Compound  Space group  System  Method  Remark  Result  expt.
ScMnNi₄In₂  R3̄m, rhombohedral  -  PBE  -  net spin moment 0.53 Bohr magnetons per atom  -
W₃CrN₄  P3m1, trigonal  -  PET-OMat-S (machine-learned potential)  without LO-TO splitting  highest phonon wavenumber at q = 0 (without LO–TO splitting) 708 cm⁻¹  -
ordered W₀.₅Mo₀.₅SeTe  P6̄m2, hexagonal  -  TASK  -  me* 0.44 m_0  -
SrMg₂Bi₂  P3̄m1, trigonal  -  LDA  -  incompressibility 40 GPa  -
NaBiO₂  R3̄m, rhombohedral  -  r2SCAN  -  directionally averaged hole effective mass (harmonic mean) 2.541 m_0  -
Na2Li3F5  I4/mmm  +1.5% biaxial strain in the (001) plane  PBEsol  -  lattice parameter along the a axis 3.151 Å; lattice parameter c 20.86 Å; density 2.595 g/cm3; mean NN distance 1.987 Å; min. Na–1NN distance 2.198 Å; distance from Na to its farthest first-shell neighbor 2.375 Å  -
ordered W₀.₅Mo₀.₅Se₀.₅STe₀.₅  -  ultrathin sheet, uniaxial strain of +1.6% parallel to the shortest primitive vector  HSE06@PBE  doubtful  VBM depth below vacuum 6.11 eV  -
KErH₂  P3̄m1, trigonal  lattice parameters set to KLaH₂ values  PBEsol  -  D(E) averaged from about 0.2 eV below to about 0.2 eV above EF 1.708 states/eV per atom; average Fermi velocity 0.992 10⁵ m/s; spin polarization near EF -60.21 %; maximum spin magnetic moment on a single atom 2.452 Bohr magnetons  -
wurtzite AlAs  P63mc  -  GFN1-xTB (tight binding)  -  single-crystal elastic constant C44 22.04 GPa  -
ordered SrHf₀.₅Ti₀.₅O₃  Pmm2, orthorhombic  +3% equibiaxial strain in (010)  r2SCAN  doubtful  directionally averaged hole effective mass (harmonic mean) 1.424 m_0; E(ε) − E(0) 20.30 meV atom⁻¹  -
ordered Mg₀.₅Zn₀.₅Sn₂O₅  Amm2, orthorhombic  -2% equibiaxial strain in (001)  r2SCAN  doubtful  directionally averaged hole effective mass (harmonic mean) 1.475 m_0  -
InBSb₂  R3m, rhombohedral  -  PET-MAD-S 1.6 (machine-learned potential)  -  GH 28.53 GPa; E_VRH 72.55 GPa; single-crystal elastic constant C11 77.81 GPa; single-crystal elastic constant C12 23.90 GPa; single-crystal elastic constant C13 40.74 GPa; single-crystal elastic constant C33 137.0 GPa  -
Sb₂SeTe₂  -  ultrathin sheet, both in-plane lattice constants changed by -1%  HSE06@PBE  doubtful  electron affinity χ 4.40 eV  -
Ti₇Cu₃Al₄  P4mm, tetragonal  -  MACE-MPA-0 (machine-learned potential)  -  lowest ω_opt(Γ) (< 0 if imaginary) 52.79 cm⁻¹  -
ZrHf2N4  R3m  -  PBEsol  -  lowest ω_opt(Γ) (< 0 if imaginary) 64.48 cm⁻¹  -
ScBiFe₂O₆  R3, rhombohedral  FM spin arrangement  HSE06  -  maximum spin magnetic moment on a single atom 4.116 Bohr magnetons  -
A-type La₂O₃  -  -0.8% equibiaxial strain in (0001)  PBE  -  atomic volume 16.7 Å^3/atom  unstrained La2O3 (Ia-3): volume 18.62 Å³/atom (diffraction)
Mo2PtCo  P3m1  -  MACE-MPA-0 (machine-learned potential)  -  formation energy per atom 0.07 eV atom⁻¹  -
ordered Nb₀.₅Ta₀.₅W  P2/m, monoclinic  -2.4% biaxial strain in (001), no Poisson relaxation  r2SCAN  -  mean NN distance 2.734 Å; min. W–1NN distance 2.733 Å; distance from W to its farthest first-shell neighbor 2.794 Å  -
LuTaO₄  P4̄m2, tetragonal  at 1.5 GPa  PBEsol  -  volume change -0.740 %  -
Nb2W3  I4/mmm  -  r2SCAN  -  D(E) averaged from about 0.2 eV below to about 0.2 eV above EF 0.498 states/eV per atom  -
ordered Sn₀.₂₅Ge₀.₇₅O₂  C2/m, monoclinic  -  HSE06@PBE  -  computed band gap Eg 2.60 eV  -
Na4AuCuP2  C2/m  -1.5% biaxial strain in the (100) plane  SevenNet-0 (machine-learned potential)  -  E(ε) − E(0) 1.521 meV atom⁻¹; average in-plane normal stress (+ tensile, − compressive) -0.823 GPa  -
RbPbI₂Br  P4/mmm, tetragonal  at 1 GPa  PET-OMAD-S (machine-learned potential)  -  lowest ω_opt(Γ) (< 0 if imaginary) -30.41 cm⁻¹  -